First-principles data

When PrCo₆Cu₃In₂ (space group P6₃/mmc, hexagonal) is calculated with DFT-PBE, the cell volume per atom is 14.6 Å³/atom.

When TiTa₂Nb₃N₆ (space group P3m1, trigonal) ((0001) in-plane biaxial strain of -0.8%) is calculated with DFT-PBEsol, the cell volume per atom is 10.3 Å³/atom.

Experimentally, SrMoO4 (I41/a) has a volume of 14.71 Å³/atom (diffraction). When tetragonal strontium molybdate is calculated with PET-MAD-S 1.6 (machine-learned potential), the cell volume per atom is 14.6 Å³/atom.

When Zn₄SnGeSi₂N₈ (space group P1, triclinic) (-3% [100] uniaxial strain) is calculated with SevenNet-l3i5+D3(BJ) (machine-learned potential), the cell volume per atom is 11.2 Å³/atom.

We ran PET-OMAD-S+D3(BJ) (machine-learned potential) on ordered Sb₂S₀.₅Te₂.₅ (space group Pm, monoclinic) and found that its cell volume per atom is 28.4 Å³/atom.

Experimentally, GeO2 (P42/mnm) has a volume of 9.21 Å³/atom (diffraction). We ran DFT-PBE on GeO2 (space group C2221) and found that its cell volume per atom is 17.0 Å³/atom.

We ran PET-OMAD-S (machine-learned potential) on CuGaPCl (space group I2₁2₁2₁, orthorhombic) ((001) in-plane biaxial strain of -0.5%) and found that its cell volume per atom is 20.1 Å³/atom.

We ran PET-OMat-S+D3(BJ) (machine-learned potential) on ZrSn₄S₈Se₂ (space group P3m1, trigonal) and found that its cell volume per atom is 23.1 Å³/atom.

We ran DFT-PBE on Lu₂FeGa₃ (space group P6₃/mmc, hexagonal) and found that its cell volume per atom is 18.6 Å³/atom.

When Ir (Fm-3m) is measured, the volume is 14.15 Å³/atom (diffraction). We ran SCAN on Ir (iridium) and found that its cell volume per atom is 13.6 Å³/atom.

When VTiO₄ (space group Cmmm, orthorhombic) is calculated with PET-OMat-S (machine-learned potential), the cell volume per atom is 10.5 Å³/atom.

We ran DFT-PBE on PdNi₃SiGe₃ (space group Pm, monoclinic) and found that its cell volume per atom is 14.3 Å³/atom.